Simulation summary

formula	symmetry	system	method	remark	result	experiment
LiCaZn2	F-43m	-	RPBE	-	near-Fermi-level density of states (DOS, window half-width ≈ 0.2 eV) 0.576 states/eV per atom; average Fermi velocity 4.747 10⁵ m/s; arithmetic mean of the Voigt and Reuss shear moduli 13.99 GPa; Hill Young's modulus EH 38.54 GPa; elastic stiffness c11 64.66 GPa; elastic stiffness c12 46.36 GPa	-
Co-Pd compound CoPd	P3m1	-	PET-OMat-S (machine-learned potential)	-	heat of formation 0.05 eV atom⁻¹	-
defect chalcopyrite CdGa2S4	-	+1.5% uniaxial strain parallel to [100]	GGA-PBEsol	-	strain energy per atom 0.525 meV per atom; tension-positive uniaxial stress 0.578 GPa	-
epsilon-InSe	P-6m2	-1.5% biaxial strain in the (0001) plane	PBE+D3(BJ)	without LO-TO splitting	maximum zone-center phonon frequency (no LO-TO splitting) 231 cm⁻¹	unstrained InSe (P-6m2): highest zone-centre phonon 226 cm⁻¹ (Raman scattering)
Ag-In-Sn compound Ag5In4Sn	Cm	under biaxial strain of +1% in the (010) plane	r²SCAN	-	near-Fermi-level density of states (DOS, window half-width ≈ 0.2 eV) 0.315 states/eV per atom; mean biaxial stress (tension positive) 0.790 GPa	-
beta-N4Si3	-	under biaxial strain of +0.5% in the (0001) plane	GGA-PBEsol	-	directionally averaged hole effective mass (harmonic mean) 1.030 m_e; strain energy per atom 0.835 meV per atom; mean biaxial stress (tension positive) 2.734 GPa	-
hafnium zirconium tantalum silicide HfZr2Ta5Si4	Cmm2	-	revTPSS	-	near-Fermi-level density of states (DOS, window half-width ≈ 0.4 eV) 0.562 states/eV per atom	-
bismuth scandium oxide BiScO3	P4mm	-	GGA-PBE	-	theoretical lowest direct band-gap energy E_dir 2.185 eV	-
BaAl4Si3	P4/mmm	on the lattice of BaMg4Si3	SevenNet-l3i5 (machine-learned potential)	-	arithmetic mean of the Voigt and Reuss shear moduli 6.93 GPa; Hill Young's modulus EH 18.78 GPa; elastic stiffness c11 60.10 GPa; elastic stiffness c12 33.41 GPa; elastic stiffness c13 20.63 GPa; elastic stiffness c33 14.10 GPa	-
calcium manganese oxide CaMn4O8	R-3m	-	PW91	-	near-Fermi-level density of states (DOS, window half-width ≈ 0.4 eV) 0.397 states/eV per atom; spin polarization around the Fermi energy -99.69 %; largest local magnetic moment (spin contribution) 2.367 μB	-
GaAl5P2Sb4	Cm	+4.5% uniaxial strain along [010], other dimensions held	PET-OMat-S (machine-learned potential)	-	strain energy per atom 15.87 meV per atom; tension-positive uniaxial stress 4.058 GPa	-
barium lead zirconium oxide BaPbZr2O6	Pmm2	under biaxial strain of +1% in the (001) plane	r²SCAN	-	a 4.231 Å; lattice constant b 8.454 Å; c 4.191 Å; D_calc 6.901 g cm⁻³; average nearest-neighbour interatomic distance 2.202 Å; distance from barium to the closest atom in its first coordination shell 2.908 Å	-
CO2	P3121	-	GGA-PBE	-	total-energy difference E − E_P41212 93.52 meV per atom	-
sodium chromium manganese oxide Na4Cr3Mn3O12	F222	-	r²SCAN	-	largest local magnetic moment (spin contribution) 3.510 μB	-
ordered Ga0.5Al0.5N	P3m1	under biaxial strain of -0.5% in the (0001) plane	GW (G0W0 from PBE)	-	theoretical bandgap energy 4.16 eV	-
Mn4SeTe3	P4mm	-	GGA-PBE	doubtful: it includes the strain energy of another functional's geometry	heat of formation -0.29 eV atom⁻¹	-